Computed values

Task: estimate the rMS-RPBEl result for Cu2Sn (Fd-3m).
Answer: heat of formation 0.01 eV atom⁻¹

Q: What does HISS give for FrNa₂TaO₄ (I-42m, tetragonal)?
A: The calculated band gap is 5.64 eV.

Task: estimate the MACE-MPA-0 (machine-learned potential) result for CuZn2Al6 (P-62m).
Answer: heat of formation 0.00 eV atom⁻¹

Q: What does LDA give for Ca2Ag3In (Cm)?
A: The density of states within about 0.4 eV of the Fermi energy is 0.533 states/eV per atom.

Q: What does SCAN give for TiCuAl (Immm) (remark: doubtful: it includes the strain energy of another functional's geometry)?
A: The heat of formation is -0.36 eV atom⁻¹.

Q: What does rigid-ion Morse (force field) give for BaCa3O4 (P63/mmc)?
A: The elastic modulus C44 is 42.62 GPa, the maximum zone-centre vibrational frequency of the computational cell is 642.1 cm⁻¹, the Poisson's ratio (Hill) is 0.288, the longitudinal sound velocity vl (polycrystalline) is 5.738 km/s, the polycrystalline transverse sound velocity is 3.128 km/s and the ΘD (elastic) is 415.0 K.

Q: What does PBEsol give for SnPbSi₂O₈ (P2/m, monoclinic)?
A: The volume is 10.3 A^3/atom.

Q: What does PBEsol give for MgNbGa₂ (P4/mmm, tetragonal)?
A: The frequency of the lowest Γ-point optical mode (negative values denote imaginary frequencies) is 139.1 cm⁻¹, the ρph(300 K) in the ab plane is 26.56 micro-ohm cm, the phonon-induced electrical resistivity in the c direction at 300 K is 19.16 micro-ohm cm, the e-ph coupling constant is 0.682 and the mean free path of electrons at 300 K is 5.238 nm.

Task: estimate the HSE12s result for Hf₄Nb₄ZnIn (Cmmm, orthorhombic).
Answer: volume 19.8 A^3/atom

Task: estimate the MS-B86bl result for Ba₂LaRuO₆ (P-1, triclinic) (at 4 GPa) (remark: not the ground state).
Answer: total magnetic moment per atom 0.30 μ_B/atom

Q: What does PBEsol+DMFT give for L12 Ni3Mn (Pm-3m) (on the lattice of Ni3Pd)?
A: The maximum long-time d-shell magnetic moment in the paramagnetic phase is 3.562 μB and the maximum instantaneous local moment of a d shell is 3.717 μB.

Task: estimate the r²SCAN result for Sn₃Te₂Se (P-3m1, trigonal).
Answer: heat of formation -0.31 eV atom⁻¹

Task: estimate the PBEsol result for Ba₂AuCu (Amm2, orthorhombic).
Answer: density of states within about 0.2 eV of the Fermi energy 0.730 states/eV per atom, average Fermi velocity 4.250 10⁵ m/s, Voigt–Reuss–Hill shear modulus 12.47 GPa, Young's modulus (Voigt–Reuss–Hill average) 32.37 GPa, isotropically averaged Drude plasma energy 3.632 eV and directionally averaged resistivity–mean free path product 18.00 10⁻¹⁶ Ω m²

Task: estimate the HSE06 result for B8 magnesium telluride (+1.5% biaxial strain in the (0001) plane).
Answer: calculated band gap 1.35 eV
Measurements on unstrained MgTe (F-43m) find a band gap of 3.67 eV (2 K).

Q: What does LDA give for CsBaCO₃F (P-6m2, hexagonal) (on the lattice of CsSrCO3F)?
A: The calculated lowest direct bandgap is 4.232 eV.

Q: What does PBEsol+DMFT give for CrC (Fm-3m) (+0.8% biaxial strain in the (110) plane)?
A: The maximum long-time d-shell magnetic moment in the paramagnetic phase is 0.731 μB, the maximum instantaneous local moment of a d shell is 2.035 μB and the quasiparticle mass renormalization is 1.780.

Task: estimate the r²SCAN result for In₃GaAl₂N₆ (P3m1, trigonal) (+1.2% biaxial strain in the (0001) plane).
Answer: volume 13.3 A^3/atom

Task: estimate the r²SCAN+D3(BJ) result for CaMgVI6 (P312).
Answer: volume 35.8 A^3/atom

Q: What does PET-OMat-S (machine-learned potential) give for Mo₂Pb₃Sb (Fmm2, orthorhombic)?
A: The B0 is 92 GPa.

Task: estimate the r²SCAN+D3(BJ) result for Al₂InSe₂S₂ (Cm, monoclinic).
Answer: heat of formation -0.84 eV atom⁻¹

Task: estimate the HSE06 result for MgHgSn₂As₄ (I-4, tetragonal).
Answer: calculated band gap 0.43 eV

Q: What does r²SCAN give for BaAgCuAs₂ (I-4m2, tetragonal)?
A: The volume is 22.0 A^3/atom.

Task: estimate the r²SCAN result for Zr₂PdAl₃ (R-3m, rhombohedral) (-1.5% uniaxial strain along [1-100]).
Answer: density of states within about 0.2 eV of the Fermi energy 0.870 states/eV per atom, strain energy per atom 2.688 meV/atom and uniaxial tensile stress (negative in compression) -3.338 GPa

Task: estimate the r²SCAN result for Cu₂SiS₂Te (Imm2, orthorhombic) (at 4 GPa) (remark: doubtful).
Answer: static dielectric constant ε0 10.5